HSE run on Al₂Ga₃PAs₄ (No. 160), -2.4% uniaxial strain along [11-20], other dimensions held (remark: without LO-TO splitting) finished: highest phonon wavenumber at q = 0 (without LO–TO splitting) = 398 cm-1
GGA-PBEsol run on Pd₂MgCa₂ (No. 71) (remark: without LO-TO splitting) finished: highest phonon wavenumber at q = 0 (without LO–TO splitting) = 289 cm-1
B3PW91 run on Cd₃Mg₂Se₂Te₃ (No. 44), at 2 GPa finished: calculated bandgap energy = 2.35 eV
GGA-PBEsol run on Zr₃Lu (No. 123) finished: DOS within ~0.2 eV of E_F = 1.552 states/eV per atom, mean magnitude of the group velocity on the Fermi surface = 2.789 10⁵ m/s, ħω_p (directional average) = 4.372 eV, intraband plasma energy for polarisation parallel to the basal plane = 4.386 eV, c-axis Drude plasma frequency = 4.344 eV, bulk resistivity × MFP, directional mean = 8.684 10⁻¹⁶ Ω m²
evGW0@r2SCAN run on ZnCu₂SiS₄ (No. 31), +2.25% uniaxial strain along [001], other dimensions held finished: calculated smallest direct gap = 2.346 eV; vs observed: unstrained ZnCu2SiS4 (wurtz-stannite, Pmn21): smallest direct gap = 3.32 eV (300 K)
GGA-PBEsol run on AlV₂C (No. 160) (remark: without LO-TO splitting) finished: highest phonon wavenumber at q = 0 (without LO–TO splitting) = 726 cm-1
LAK run on K₂BrClF₂ (No. 107) finished: calculated bandgap energy = 2.95 eV
GGA-PBEsol run on cubic Cu₃N, -1.5% uniaxial strain along [111] finished: lowest q = 0 optical phonon frequency ν_opt (minus sign if imaginary) = 85.57 cm-1
HSE run on FeRbS₂ (No. 15) finished: calculated bandgap energy = 2.59 eV
r2SCAN+rVV10 run on SnH₄ (No. 15), at 8 GPa (remark: without LO-TO splitting) finished: highest phonon wavenumber at q = 0 (without LO–TO splitting) = 1994 cm-1
GGA-PBEsol run on Al₂NiPt (No. 123) finished: formation enthalpy = -0.81 eV atom⁻¹
SCAN run on GaB₂AlN₃As (No. 6) (remark: doubtful: the gap is so narrow that the bands may be inverted) finished: orientationally averaged effective hole mass (harmonic average) = 0.390 m₀
r2SCAN+D3(BJ)-ATM run on InAl₂Y₃N₆ (No. 12) finished: volume per atom = 12.5 Å³ per atom
HSE run on Al₂Zn₂Gd (No. 139) finished: volume per atom = 18.8 Å³ per atom
HSE run on HfCaSb (No. 129) finished: calculated bandgap energy = 0.00 eV
GGA-PBEsol run on CsKClI (R3m) finished: relative permittivity ε_r (electronic contribution, averaged over directions) = 2.753, direction-averaged n(0) = 1.659, birefringence Δn (n_e − n_o) = 0.000
PET-MAD-S 1.6 (machine-learned potential) run on Al₃GaSc₄N₈ (No. 160) finished: polycrystalline shear modulus in the Voigt-Reuss-Hill approximation = 163.8 GPa, Young's modulus (Voigt–Reuss–Hill average) = 397.3 GPa, elastic stiffness coefficient c11 = 467.8 GPa, elastic stiffness coefficient c12 = 133.6 GPa, elastic stiffness coefficient c13 = 85.86 GPa, elastic stiffness coefficient c33 = 530.3 GPa
MACE-MPA-0 (machine-learned potential) run on GaRbGeBr₂Cl₄ (No. 5) finished: highest zone-center phonon frequency of the computed cell = 261.9 cm-1
r²SCAN run on A15 AuTa₃ (No. 223), +1% biaxial strain in the (001) plane finished: volume per atom = 17.9 Å³ per atom; vs observed: unstrained AuTa3 (Pm-3n): volume = 17.78 Å³/atom (diffraction)
HSE run on Ga₂PN (No. 123), -2.4% biaxial strain in the (001) plane (remark: without LO-TO splitting) finished: highest phonon wavenumber at q = 0 (without LO–TO splitting) = 400 cm-1
optB88-vdW run on cubic Rb₂GeF₆ finished: calculated smallest direct gap = 6.322 eV
rigid-ion Morse (force field) run on TiZn₂GeO₆ (No. 146) finished: K_0 = 219 GPa
SOGGA11-X run on MnEuSbF (No. 59), at 3 GPa finished: magnetization M = 0.00 μ_B/atom
MACE-MPA-0 (machine-learned potential) run on Mg₂Si₂PSb₃ (No. 5) finished: volume per atom = 27.8 Å³ per atom